DFT (LDA) run on NbTaO5 (Pmn2_1) finished: atomic volume = 13.6 Å^3/atom
DFT-PBEsol run on MnIr (P4/mmm), (001) plane strained biaxially by +1.2% finished: (001) out-of-plane strain = -0.933 %
hybrid DFT (HSE06) run on indium nitride (InN) finished: computed Eg = 0.60 eV; vs experimental value: band gap 0.7 eV (300 K, direct)
DFT-PBEsol run on ordered GaAs0.6Sb0.4 (R3m), (11-20) plane strained biaxially by +3.6% finished: atomic volume = 26.3 Å^3/atom
PW91 run on FeCrSeTe (P3m1) finished: average Fermi velocity = 3.128 10⁵ m/s, largest on-site spin moment = 2.870 μB
DFT-PBEsol run on NbW (Pm-3m) finished: mean density of states in a window of roughly ±0.2 eV centred on EF = 0.571 states/eV per atom, average Fermi velocity = 8.368 10⁵ m/s, directionally averaged bare plasma frequency = 8.361 eV, direction-averaged ρλ = 6.650 10⁻¹⁶ Ω m²
DFT (r2SCAN) run on Al2GaInN4 (Cm), +2% biaxial (001) strain at constant perpendicular cell length finished: computed Eg = 2.05 eV
DFT-PBEsol run on Hf6TaNbC8 (C2/m), -4.5% biaxial strain in the (001) plane finished: mean density of states in a window of roughly ±0.4 eV centred on EF = 0.229 states/eV per atom, strain-induced change in total energy = 99.75 meV per atom, average of the two in-plane principal stresses (tension taken as positive) = -31.14 GPa
HSE06@PBE run on hexagonal boron nitride, (0001) plane strained biaxially by +2.4% finished: computed Eg = 4.60 eV; vs experimental value: unstrained BN (hexagonal, P63/mmc): band gap 6.4 eV (approximate)
vdW-DF-C09 run on GaInLu2O6 (P-3m1) finished: atomic volume = 13.6 Å^3/atom
SevenNet-l3i5 (machine-learned potential) run on monoclinic Nb6C5 (C2/m), +1.2% biaxial strain in the (001) plane finished: strain-induced change in total energy = 3.853 meV per atom, average of the two in-plane principal stresses (tension taken as positive) = 4.125 GPa
DFT (LDA) run on aluminum antimonide (AlSb), -4.5% biaxial (001) strain at constant perpendicular cell length finished: mean nearest-neighbour distance = 2.575 Å, minimum first-shell coordination distance d_min of Sb = 2.575 Å, longest Sb–X distance (X = first-shell neighbor) = 2.575 Å
DFT-PBEsol run on NaMoCs2F6 (Fm-3m), (111) plane strained biaxially by +1.2% finished: net magnetization = 0.30 μB per atom
DFT-PBEsol run on ordered TiS1.5Se0.5, sheet finished: electron affinity χ = 5.90 eV
PBE+U run on CrCoCsF6 (C2/m) finished: net magnetization = 0.33 μB per atom
SevenNet-l3i5 (machine-learned potential) run on AlGa4TaTi4 (C2/m), +2% uniaxial strain parallel to [001] finished: atomic volume = 16.1 Å^3/atom
DFT-PBE run on insizwaite (platinum dibismuthide) finished: ΔEf = -0.23 eV atom⁻¹
DFT (LDA) run on Fe4MnB2P (I4/mcm), (100) plane strained biaxially by -1.5% finished: net magnetization = 0.68 μB per atom; vs experimental value: unstrained Fe4MnB2P (alloy, tetragonal Cr5B3 type, I4/mcm): saturation moment per atom 0.9387 μB (5 K, SQUID magnetometry)
DFT-PBEsol run on WP2 (C2/m), +2.25% shear strain between [010] and [001] finished: mean nearest-neighbour distance = 2.378 Å, minimum first-shell coordination distance d_min of P = 2.188 Å, longest P–X distance (X = first-shell neighbor) = 2.777 Å
RPBE run on SiGe (Fm-3m), on the lattice of SiSn finished: computed Eg = 0.00 eV; vs experimental value: Si0.5Ge0.5 (alloy, amorphous): optical gap 1.43 eV (film, hydrogenated a-Si,Ge:H, about 50 at.% Ge, magnetron sputtered, Tauc plot)
WC run on LaPt2B2C (I4/mmm) finished: mean density of states in a window of roughly ±0.2 eV centred on EF = 0.377 states/eV per atom
DFT-PBE run on BiCu (P63/mmc) finished: mean density of states in a window of roughly ±0.2 eV centred on EF = 0.417 states/eV per atom, average Fermi velocity = 8.581 10⁵ m/s, directionally averaged bare plasma frequency = 8.095 eV, intraband plasma energy for polarisation parallel to the basal plane = 8.141 eV, direction-averaged ρλ = 8.768 10⁻¹⁶ Ω m², in-plane ρλ product = 8.667 10⁻¹⁶ Ω m²
DFT-PBEsol run on NbTiN2 (Pmm2) finished: ΔEf = -1.48 eV atom⁻¹
DFT-PBE run on Sn2CdMgSe4 (Cmmm), [001] axis strained by +1.6%, remaining dimensions unchanged finished: mean density of states in a window of roughly ±0.2 eV centred on EF = 0.148 states/eV per atom, strain-induced change in total energy = 1.568 meV per atom, uniaxial normal stress (compression negative) = 1.330 GPa